r²SCAN predicts that a neutral O-site vacancy in orthorhombic GaLaO3 has a change of the net moment by a vacancy of 0.00 μB. HSE06 gives AuTlSe (Cmcm, #63) a calculated least direct gap of 1.08 eV and a calculated band gap with spin-orbit coupling of 0.80 eV. r²SCAN gives Os2LaGeSi (I4mm, #107) a shear modulus of 78 GPa and a Young's modulus of 197 GPa. r²SCAN gives LaSiN2 (Cmce, #64) a shear modulus of 60 GPa and a Young's modulus of 157 GPa. r²SCAN predicts that Ce2SrO4 (P63/mmc, #194) has a largest atomic moment of 0.86 μB, a magnetisation of 0.00 T and a lead of parallel spins over the best other order of -2 meV per magnetic atom. RPBE predicts that the IrGe(011) surface (Pnma, #62) has an adsorption energy of CO by RPBE of -1.21 eV. r2SCAN+rVV10 predicts that MgCaSi2N4 (Pc, #7) has a calculated band gap of 3.94 eV. r2SCAN+rVV10 predicts that HfLi2Cl6 (P-31m, #162) has a volume of 21.1 Å³/atom. r2SCAN+U predicts that Ti5O6 (Cm) has a density of 4.75 g/cm³ and an energy above competing phases of 42 meV/atom. Experimentally, TiO1.20 (alloy, cubic, Fm-3m) has a density of 4.803 g/cm³ (298 K, macroscopic density, quenched from 1000 C, vacancy-containing). HSE06, as a correction to r2SCAN+rVV10 gives the GaInSeS2(0001) surface (R-3m, #166) (remark: about 1.8 eV more on a face of like energy) an ionisation energy by HSE06 at the most stable face of 5.72 eV and an electron affinity by HSE06 of 3.68 eV. r2SCAN+U predicts that Sr40YCu15O64 (I-4m2) has a net magnetic moment of 0.00 μB/atom. r²SCAN gives Pt4AlSnGe2 (Cmc21) a bulk modulus of 153 GPa. r²SCAN gives Hf2LaKTe2O12 (P-3, #147) a net magnetic moment of 0.00 μB/atom. PBEsol predicts that the Ga2NiW3C(211) surface (Fd-3m, #227) (spin polarisation off) has a surface energy of 2.45 J/m2. r²SCAN predicts that GaCuIr4Ti2 (P4/mmm, #123) has a volume of 14.0 Å³/atom. r²SCAN predicts that the Al2In2PtPd7(101) surface (Pm, #6) has a surface energy of 1.47 J/m2. r²SCAN gives Sn4Zr5N3 (P-3m1, #164) a formation energy of -1.05 eV/atom. r²SCAN gives Ag4Pt5B (Cm, #8) a density of 15.45 g/cm³, a cohesive energy of 4.72 eV/atom and a states at Fermi level of 0.335 per eV per atom. r²SCAN predicts that Ti2CaBaO6 (Pmc21, #26) has a density of 5.01 g/cm³, an energy above competing phases of 32 meV/atom and a cohesive energy of 6.45 eV/atom. r²SCAN gives In3Zn7Hg2Li2NaS15 (Cm, #8) a volume of 20.4 Å³/atom. r2SCAN+rVV10 predicts that BaTa10W12As4 (P4/mmm) has a volume of 18.2 Å³/atom. r²SCAN predicts that MoSc2C2Cl (P63/mmc, #194) has a volume of 13.5 Å³/atom. r2SCAN+rVV10 gives the (10-11) surface of W31N48 (P-31m) a surface energy of 2.40 J/m2. r²SCAN predicts that Ga11Ni21Ba4 (Pmm2, #25) has a density of 7.37 g/cm³, an energy above competing phases of 71 meV/atom, a cohesive energy of 4.07 eV/atom and a states at Fermi level of 0.65 per eV per atom. r²SCAN predicts that the HfZn12Sr26O40(100) surface (Cm, #8) has a surface energy of 0.82 J/m2. r2SCANh predicts that Ir3RuNa4Ge4 (P-42m, #111) has a calculated band gap of 0.00 eV. HSE06 predicts that ZnGe2O5 (P21/c, #14) has a calculated least direct gap of 3.42 eV and a calculated band gap with spin-orbit coupling of 3.13 eV. HSE06 gives Ga2TeSe (P-6m2, #187) a calculated least direct gap of 1.02 eV and a calculated band gap with spin-orbit coupling of 0.88 eV. Experiment gives GaTe0.5Se0.5 (alloy, monoclinic, C2/m) a band gap of 1.8 eV (nanostructure, photoluminescence). G0W0@r2SCAN gives NaCaP (P-62m) a least direct gap by G0W0 from r2SCAN of 2.59 eV and an excess of the least direct gap over the band gap by G0W0 from r2SCAN of 0.00 eV. r²SCAN predicts that the WV13Ta6S38(11-20) surface (P-3, #147) has an adsorption energy of whole CH4 in r2SCAN of -0.08 eV. HSE06 gives PdNiTe3 (P63mc, #186) a calculated band gap of 0.00 eV. r²SCAN predicts that WIn6O12 (R-3, #148) has a formation energy of -1.95 eV/atom.